Simulation summary

Crystal & Space group & System & Functional & Remark & Result & expt. \\
\hline
monoclinic TaAt$_{4}$ & C2/m & Nb incorporated on the Ta sublattice, with 25% niobium & r²SCAN+D3(BJ) & - & calculated largest energy gap near the Fermi level 0.316 eV; calculated E$_{LUMO}$ − E$_{HOMO}$ 0.316 eV & - \\
hexagonal Y$_{2}$LuScO$_{6}$ & P-6m2 & neutral missing O atom (next to 3 Sc), supercell size: 30 atoms & DD-RSH-CAM & - & calculated largest energy gap near the Fermi level 2.862 eV; calculated E$_{LUMO}$ − E$_{HOMO}$ 2.736 eV & - \\
cubic Lu$_{3}$Au$_{3}$Sb$_{4}$ & I-43d & - & DD-r²SCANH & - & calculated largest energy gap near the Fermi level 0.982 eV; calculated E$_{LUMO}$ − E$_{HOMO}$ 0.982 eV & - \\
braggite (PdPt$_{3}$S$_{4}$) & - & - & B1WC & - & calculated largest energy gap near the Fermi level 1.195 eV; calculated E$_{LUMO}$ − E$_{HOMO}$ 1.195 eV & - \\
double perovskite Sr$_{2}$AlNbO$_{6}$ & - & Sb incorporated on the Nb sublattice, 1 out of 4 & MGGAC & - & calculated largest energy gap near the Fermi level 3.671 eV; calculated E$_{LUMO}$ − E$_{HOMO}$ 3.671 eV & - \\
ZrS$_{2}$ & - & P incorporated on the S sublattice in a sheet, 1 out of 24 & PBEsol & - & calculated largest energy gap near the Fermi level 0.847 eV; calculated E$_{LUMO}$ − E$_{HOMO}$ 0.000 eV & - \\
tetragonal Ga$_{7}$CoN$_{8}$ & P4/mmm & distant pair & HSE06 & doubtful: a hybrid seldom loses a moment, so this one has probably kept a false state from its start & calculated largest energy gap near the Fermi level 1.053 eV; calculated E$_{LUMO}$ − E$_{HOMO}$ 1.053 eV; net spin magnetic moment per cell 0.000 μB; highest spin magnetic moment among all atomic sites 0.004 μB & - \\
hexagonal GeI$_{2}$ & P6$_{3}$mc & Au incorporated on the Ge sublattice, 1 out of 8 & B3PW91 & - & calculated largest energy gap near the Fermi level 1.594 eV; calculated E$_{LUMO}$ − E$_{HOMO}$ 1.101 eV; net spin magnetic moment per cell 1 μB; highest spin magnetic moment among all atomic sites 0.281 μB & undoped GeI2 (P-3m1): band gap = 2.59 eV (optical measurement) \\
AcFBrI & - & O incorporated on the F sublattice in a sheet, 1 out of 9 & PBEsol & - & calculated largest energy gap near the Fermi level 3.545 eV; calculated E$_{LUMO}$ − E$_{HOMO}$ 0.000 eV & - \\
3R-ScCuO$_{2}$ & - & - & DD-PBE0 & - & calculated largest energy gap near the Fermi level 3.641 eV; calculated E$_{LUMO}$ − E$_{HOMO}$ 3.641 eV & optical gap = 3.88 eV (3-layer polytype, powder, UV-vis absorption spectra) \\
In2GaAlAs4 & I-42m & neutral In interstitial, 40-atom cell & HSE06 & - & calculated largest energy gap near the Fermi level 1.125 eV; calculated E$_{LUMO}$ − E$_{HOMO}$ 0.000 eV & - \\
K3Ni2F7 & I4/mmm & Cs substituting for K (9-fold site), 1 in 6 & AM05 & not the ground state; doubtful & calculated largest energy gap near the Fermi level 1.604 eV & - \\
orthorhombic GaAl$_{3}$Sb$_{4}$ & Pmm2 & neutral Ga on the Al site (site 1 of 2), supercell size: 32 atoms & r²SCAN+D3(BJ) & - & calculated largest energy gap near the Fermi level 1.088 eV; calculated E$_{LUMO}$ − E$_{HOMO}$ 1.088 eV & - \\
M-YTaO4 & C2/c & - & PBEsol & - & calculated largest energy gap near the Fermi level 4.033 eV; calculated E$_{LUMO}$ − E$_{HOMO}$ 4.033 eV & optical gap = 5.0 eV (single crystal, absorption edge from Tauc plots of polarized transmittance) \\
Mo2S3Te & - & V substituting for Mo (next to 4 S and 2 Te) in a sheet, 1 in 12 & PBEsol & - & calculated largest energy gap near the Fermi level 1.289 eV; calculated E$_{LUMO}$ − E$_{HOMO}$ 0.000 eV & - \\
rhombohedral BaSrTe$_{2}$ & R3m & Sb incorporated on the Te sublattice (site 2 of 2), 1 out of 14 & BLYP+D3 & - & calculated largest energy gap near the Fermi level 1.888 eV; calculated E$_{LUMO}$ − E$_{HOMO}$ 0.000 eV & - \\